- C₈H₁₈P₂O₄ [#12]: r2SCAN+D3(BJ) calculated band gap 4.50 eV
- In₂TeS₄ [#12]: HSE06+D3 calculated minimum direct band gap 1.962 eV, Voigt–Reuss–Hill shear modulus 7.05 GPa, Young's modulus (Voigt–Reuss–Hill average) 17.85 GPa, Poisson's ratio (Hill) 0.265
- V₃Cr₅ [#123], +2% biaxial strain in the (110) plane, other dimensions held: PBEsol D(E) averaged from about 0.2 eV below to about 0.2 eV above E_F 0.636 states/eV per atom, strain energy per atom 14.66 meV atom⁻¹, direction-averaged in-plane stress σ_ip (positive for tension) 10.21 GPa
- Pb₂NbIrO₆ [#225]: BLYP Poisson's ratio (Hill) 0.370, longitudinal wave velocity of the polycrystalline aggregate 4.862 km s⁻¹, polycrystalline shear wave velocity 2.205 km s⁻¹, θ_D^el 308.8 K
- SrRuCoO6 [P-31m]: LDA D(E) averaged from about 0.4 eV below to about 0.4 eV above E_F 0.614 states/eV per atom, spin polarisation near the Fermi level -16.80 %, maximum site-projected spin moment 1.075 μ_B
- ordered Sn₃.₅Ge₂.₅C [#8]: AM05 (remark: doubtful: it includes the strain energy of another functional's geometry) E_form 0.41 eV per atom
- Ti₂Fe₃Al [#123], +2% uniaxial strain along [001]: PET-OMat-S (machine-learned potential) volume per atom 12.7 Å^3/atom
- ordered Sr₀.₅Ca₀.₅O [#166], +2% biaxial strain in the (0001) plane: HSE06 volume per atom 16.0 Å^3/atom
- NaInP [#2]: PBEsol (remark: doubtful: the gap is so narrow that the bands may be inverted) average electron effective mass 0.29 m₀
- ordered Ba₀.₅Sr₀.₅HfO₃ [#160]: BEEF-vdW (remark: doubtful) hole conductivity effective mass (directional harmonic mean) 1.318 m₀
- ordered Sr₀.₅Ca₀.₅ZrO₃ [#31]: SevenNet-0 (machine-learned potential) E_form -3.27 eV per atom
- FeCoRuGe [#156], P3m1 order with 67% unlike pairs: PBEsol D(E) averaged from about 0.4 eV below to about 0.4 eV above E_F 0.862 states/eV per atom, spin polarisation near the Fermi level -40.86 %, maximum site-projected spin moment 2.893 μ_B, energy measured from that of the P3m1 ordering with an unlike-pair fraction of 33% 0.722 meV atom⁻¹
- CaGa4O7 [C2/c], +1% uniaxial strain along [010]: PET-OMAD-S+D3(BJ) (machine-learned potential) volume per atom 13.3 Å^3/atom; vs expt.: unstrained CaGa4O7 (C2/c): volume = 13.36 Å³/atom (diffraction)
- V2CAs2 [R-3m], +1.5% biaxial strain in the (0001) plane: PBEsol+DMFT largest screened d-shell local moment in the paramagnetic phase 0.122 μ_B, max. instantaneous d moment 1.778 μ_B, quasiparticle mass enhancement 1.159
- ordered MgS₀.₂₅Se₀.₂₅Te₀.₅ [#12]: AM05 calculated band gap 0.46 eV
- CsVCl₆ [#166]: SevenNet-0 (machine-learned potential) lowest zone-center optical phonon frequency (negative if imaginary) -47.41 cm⁻¹